Computed values

r²SCAN predicts that TiGe (Fm-3m, cubic) (NSP calculation) has an average volume per atom of 17 Å³ per atom.
r²SCAN predicts that Sr3NiZn2 (Pnma, orthorhombic) has an average volume per atom of 29 Å³ per atom.
r2SCAN+U predicts that BaMnF4 (Cmc21, orthorhombic) has an average volume per atom of 16 Å³ per atom. As measured, BaMnF4 (Cmc21) has a volume of 15.93 Å³/atom (255 K, diffraction).
r²SCAN predicts that Fe3In2 (R-3m, rhombohedral) has an average volume per atom of 16 Å³ per atom.